When Li2H4TeO6 (C2/c) is calculated with r2SCAN+rVV10, the bulk elastic modulus is 56 GPa.
We ran r2SCAN on F<sub>24</sub>In<sub>3</sub>Li<sub>2</sub>NaRh<sub>4</sub> (#148) and found that its bulk elastic modulus is 44 GPa.
When GaO<sub>6</sub>Pt<sub>2</sub> (#136) is calculated with PBEsol, the bulk elastic modulus is 242 GPa.
We ran r2SCAN on CrSi<sub>15</sub>Ta<sub>48</sub> (#1) and found that its bulk elastic modulus is 218 GPa.
When Bi<sub>2</sub>O<sub>3</sub> (#2) is calculated with r2SCAN+D4, the bulk elastic modulus is 46 GPa. In the lab, Bi2O3 (alpha, monoclinic, P21/c) shows a bulk modulus of 85.4 GPa (powder, 300 K, high-pressure synchrotron XRD).
When GeNi<sub>5</sub> (#67) is calculated with r2SCAN, the bulk elastic modulus is 211 GPa.
We ran r2SCAN on YZn(PO4)(SO4) (I-4m2) and found that its bulk elastic modulus is 120 GPa.
We ran r2SCAN+rVV10 on CdF<sub>3</sub>In (#62) and found that its bulk elastic modulus is 42 GPa.